Calculated properties

Task: estimate the HSEsol result for Ba2CoB2O6 in R-3m (+1.2% biaxial strain in the (0001) plane).
Answer: net magnetization 0.27 μB per atom

Q: What does MN15-L give for rhombohedral LaScRu2O6 in R3?
A: The net magnetization is 0.20 μB per atom.

Q: What does PBEsol+SOC give for Mn2Fe5Ni3 in P2/m (remark: doubtful)?
A: The net magnetization is 0.89 μB per atom.

Q: What does GGA-PBEsol give for PuPt in R-3m (remark: not the ground state)?
A: The net magnetization is 2.16 μB per atom.
In the lab, PuPt (CrB type, Cmcm) shows a saturation moment per atom of 0.1 μB (approximate, magnetization).

Q: What does LDA+U give for NiCl3 in R-3?
A: The net magnetization is 0.25 μB per atom.

Task: estimate the r²SCAN result for orthorhombic CaMn2O3 in Cmmm.
Answer: net magnetization 1.27 μB per atom

Task: estimate the GGA-PBEsol result for cubic MgTaCo2 in Fm-3m (lattice parameters set to MgZrCo2 values).
Answer: net magnetization 0.25 μB per atom

Q: What does DFT-LDA give for Rb2VCl2Br4 in I4/mmm (spins parallel)?
A: The net magnetization is 0.11 μB per atom.

Task: estimate the r²SCAN result for tetragonal Mn2Cu3Al in P4mm.
Answer: net magnetization 1.25 μB per atom

Task: estimate the HSE result for PuGe2 in P6/mmm (remark: not the ground state; doubtful: the cell isn't fully relaxed).
Answer: net magnetization 1.71 μB per atom

Task: estimate the r²SCAN result for cubic CoIrAl in F-43m.
Answer: net magnetization 0.79 μB per atom

Task: estimate the vdW-DF-cx result for monoclinic vanadium tetrafluoride (VF4) in P2_1/c (moments aligned ferromagnetically).
Answer: net magnetization 0.20 μB per atom

Q: What does GGA-PBEsol give for cubic MnRhCoSi in F-43m (-1% isotropic strain within the (001) plane)?
A: The net magnetization is 1.25 μB per atom.

Q: What does GGA-PBEsol give for tetragonal FrMnSb in P4/nmm?
A: The net magnetization is 0.00 μB per atom.

Task: estimate the HISS result for hexagonal UIrAl in P-62m.
Answer: net magnetization 0.73 μB per atom
As measured, it has a saturation moment per atom of 0.32 μB (magnetization).

Task: estimate the HSE result for trigonal W2Ru7Co in P3m1 (+6.75% shear, axes [1-100] and [0001]) (remark: doubtful: the cells may be in different spin or electronic states, so their differences needn't come from the stated change).
Answer: net magnetization 0.17 μB per atom

Task: estimate the GGA-PBEsol result for orthorhombic FeCoPtMn5 in Pmm2 (lattice parameters set to FeCoPtNi5 values) (remark: doubtful).
Answer: net magnetization 0.16 μB per atom

Q: What does r²SCAN+rVV10 give for CoNi2Al in P4/mmm (on the lattice of CoNi2Ga)?
A: The net magnetization is 0.53 μB per atom.

Q: What does rVV10 give for tetragonal MnCo2In3 in P4/mmm?
A: The net magnetization is 0.67 μB per atom.

Task: estimate the DFT-LDA result for orthorhombic CoPt2Cu3 in Pmmm.
Answer: net magnetization 0.39 μB per atom

Q: What does r²SCAN+rVV10 give for Fe3GeO4 in I-42m (on the lattice of Cu3GeO4)?
A: The net magnetization is 1.30 μB per atom.

Task: estimate the r²SCAN result for Fe5Pb2Ge in I4/mmm.
Answer: net magnetization 1.59 μB per atom

Task: estimate the BEEF-vdW result for trigonal AgCo4Ni3 in P3m1 (-2.25% isotropic strain within the (0001) plane).
Answer: net magnetization 1.05 μB per atom

Q: What does DFT-LDA give for Heusler MnCo2Si in Fm-3m?
A: The net magnetization is 1.25 μB per atom.
In the lab, it shows a saturation moment per atom of 1.2 μB (L2_1).